DFT results

Formula  Space group  System  Functional  Remark  Result  experiment
ScZrAl  I4mm  Ta substituting for Zr, 1 in 9  rMS-RPBEl  -  density of states within about 0.4 eV of the Fermi level 0.810 states/eV per atom  -
Cu6Zn  R-3  (11-20) surface, 10.1 Å film  DFT-r2SCAN  -  mean distance to the nearest neighbour 2.472 Å; distance between the film's outermost nuclei 9.297 Å; shortest distance between two atoms 2.413 Å  -
Cd2HgS2Te  I-4m2  Bi substituting for Te, 1 in 5  DD-r2SCANH  -  largest spin moment on one atom 0.514 μB  -
rhombohedral MgIn₂VO₆  #146  neutral vanadium antisite on the Mg site, 40-atom cell  N12  -  density of states within about 0.4 eV of the Fermi level 0.356 states/eV per atom; spin polarisation near the Fermi level 99.26 %; net spin moment of the cell 6.999 μB; largest spin moment on one atom 1.607 μB  -
rhombohedral CdZn₆Te₇  #160  Cl-for-Te substitution (Cl_Te) (site 6 of 7), 4.76% Cl  DFT-HSE06  -  calculated widest gap near the Fermi level 1.325 eV; calculated gap between filled and empty levels 0.000 eV  -
MgAl2O4  R3m  -  DFT-PBEsol  -  volume 9.5 Å³ per atom  MgAl2O4 (Fd-3m): volume = 9.45 Å³/atom (diffraction)
Ag5Se2S  Imm2  (100) surface, 6.6 Å film  DFT-HSE06  doubtful: the cells may differ in a second way, such as a distortion that only some of them made, so their differences needn't come from the stated change  work function 5.85 eV  -
monoclinic ordered WS₁.₅Se₀.₅  #7  neutral interstitial W (Wᵢ), 48-atom cell  optB88-vdW  -  calculated widest gap near the Fermi level 0.429 eV; calculated gap between filled and empty levels 0.334 eV  -
cubic Ba₂GaSn₆  #225  -  DFT-HSE06  -  calculated band gap 0.00 eV  -
orthorhombic BaSrAgCuO₄  #47  -  DFT (LDA)  -  volume 14.2 Å³ per atom  -
MgTl2SiTe4  I-42m  -  DFT-r2SCAN  -  energy of formation -0.49 eV per atom  -
Sc2Pd2Pt2Zn3  Cm  -  PET-OMat-S (machine-learned potential)  -  shear modulus (Hill average) 40.65 GPa; Young's modulus (Hill average) 110.2 GPa; highest zone-centre vibration of the computed cell 245.4 cm⁻¹; energy of mixing from Sc2Pt4Zn3 and Sc2Pd4Zn3 in the C2/m structure -8.683 meV/atom; Poisson's ratio (Hill average) 0.356; longitudinal speed of sound in a polycrystal 4.207 km/s  -
tetragonal TaCoAl₂  #123  (110)-oriented surface, 8.0 Å film  DFT (LDA)  -  density of states within about 0.2 eV of the Fermi level 0.718 states/eV per atom; spin polarisation near the Fermi level -2.46 %; largest spin moment on one atom 0.329 μB  -
LaRuAsO  P4/nmm  (100) surface, 8.2 Å film  v2-sregTM  -  density of states within about 0.2 eV of the Fermi level 0.404 states/eV per atom  -
tetragonal Mg₂AuAg  #123  neutral Au vacancy defect (Vac_Au), 32-atom cell, from the pure elements  DFT-r2SCAN  -  defect formation energy 1.36 eV  -
tetragonal LaSc₅Rh₄  #123  (101)-oriented surface, 12.6 Å film  DFT-r2SCAN  -  surface energy 1.75 J/m²  -